Calculated properties

- monoclinic Au3InSb in P2/m: PBEsol mean atomic volume 21.6 Å³ per atom
- 4H-silicon in P63/mmc: r2SCAN G_H 68.80 GPa, isotropic Young's modulus in the Voigt–Reuss–Hill (VRH) scheme 167.1 GPa, elastic tensor component C11 198.1 GPa, elastic tensor component C12 54.57 GPa, elastic tensor component C13 38.55 GPa; vs experimental value: Si (Fd-3m): shear modulus = 64.1 GPa; Si (phase not stated): Young's modulus = 160 GPa (polycrystal, microscale structure)
- trigonal C2HfSi in P3m1: PBE G_H 48.52 GPa, isotropic Young's modulus in the Voigt–Reuss–Hill (VRH) scheme 132.5 GPa, elastic tensor component C11 284.2 GPa, elastic tensor component C12 92.63 GPa, elastic tensor component C13 98.54 GPa
- orthorhombic GaHgInS4 in Aem2: PET-OMat-S (machine-learned potential) G_H 15.78 GPa, isotropic Young's modulus in the Voigt–Reuss–Hill (VRH) scheme 40.43 GPa
- orthorhombic CTeZn3 in Pmmm: MACE-MPA-0 (machine-learned potential) mean atomic volume 18.7 Å³ per atom
- tetragonal bismuth antimonate in P-4m2: PBE crystal density 8.215 g cm⁻³, lattice constant a 3.690 angstrom
- trigonal MgO4Zn3 in P3m1, (0001) biaxial strain, ε = +2%: PBEsol directionally averaged hole effective mass (harmonic mean) 0.607 m₀, strain energy 5.874 meV atom⁻¹, average in-plane stress (tensile positive) 3.944 GPa
- ilmenite-type zinc metastannate in R-3: revPBE (remark: doubtful: it includes the strain energy of another functional's geometry) ΔE_f -1.33 eV atom⁻¹
- monoclinic C5GeSi4Sn2 in Cm: r²SCAN+rVV10 (remark: doubtful: it includes the strain energy of another functional's geometry) ΔE_f 0.22 eV atom⁻¹
- tetragonal CuPt in P4mm, -3% uniaxial deformation along [100]: LDA mean atomic volume 12.9 Å³ per atom
- monoclinic Pb2S6TaY in C2/m: SevenNet-l3i5 (machine-learned potential) bulk modulus B 63 GPa
- C54 titanium disilicide, at p = 12 GPa: PBEsol largest Si–ligand distance in the first coordination shell 2.698 angstrom, relative change in volume ΔV/V_0 -6.587 %
- 1T-chromium diselenide, +3% (0001) biaxial strain, out-of-plane dimension fixed: r2SCAN magnetic moment per atom 0.77 Bohr magnetons per atom
- trigonal GeSi in P3m1: GFN1-xTB (tight binding) G_H 39.93 GPa, isotropic Young's modulus in the Voigt–Reuss–Hill (VRH) scheme 102.2 GPa, elastic tensor component C11 136.8 GPa, elastic tensor component C12 51.55 GPa, elastic tensor component C13 43.95 GPa
- trigonal Se5Te3W4 in P3m1: PBE+D3(BJ) conduction-band effective mass 0.54 m₀
- cubic AlLa3P in Pm-3m: PBEsol electronic DOS in a window of about ±0.2 eV centered on the Fermi energy 0.660 states/eV per atom, G_H 28.56 GPa, isotropic Young's modulus in the Voigt–Reuss–Hill (VRH) scheme 72.42 GPa, elastic tensor component C11 138.5 GPa, elastic tensor component C12 8.73 GPa, elastic tensor component C44 15.27 GPa
- cubic InPt3 in Pm-3m, keeping the Pt3Ag lattice: MACE-MPA-0 (machine-learned potential) G_H 67.79 GPa, isotropic Young's modulus in the Voigt–Reuss–Hill (VRH) scheme 185.6 GPa, elastic tensor component C11 293.4 GPa, elastic tensor component C12 206.5 GPa, elastic tensor component C44 91.39 GPa, Poisson's ratio (Voigt–Reuss–Hill average) 0.369
- orthorhombic GdMnSb3 in Pbcm: PBE+U magnetic moment per atom 0.87 Bohr magnetons per atom
- orthorhombic Br3Cl3Ru2 in Amm2, +2% uniaxial deformation along [100]: vdW-DF-C09 electronic DOS in a window of about ±0.2 eV centered on the Fermi energy 0.733 states/eV per atom, strain energy 3.218 meV atom⁻¹, σ (uniaxial, tension positive) 1.877 GPa
- cubic iron triantimonide in Im-3: PBEsol bulk modulus B 91 GPa; vs experimental value: bulk modulus = 86 GPa (skutterudite (CoAs3 type), powder, high-pressure XRD)
- cubic CoSiV in F-43m: WC mean atomic volume 12.9 Å³ per atom; vs experimental value: CoSiV (Pnma): volume = 12.23 Å³/atom (293 K, diffraction)
- hexagonal CFKO3Zn in P-6m2: HSE06@PBE calculated minimum direct energy gap 3.169 eV
- Sr2HfNbO6 in P4/mmm, at 9 GPa: r²SCAN+D3(BJ)-ATM electronic DOS in a window of about ±0.2 eV centered on the Fermi energy 0.210 states/eV per atom
- tetragonal CoCuNb2 in P4/mmm, -3% uniaxial deformation along [110]: MACE-MPA-0 (machine-learned potential) mean atomic volume 14.7 Å³ per atom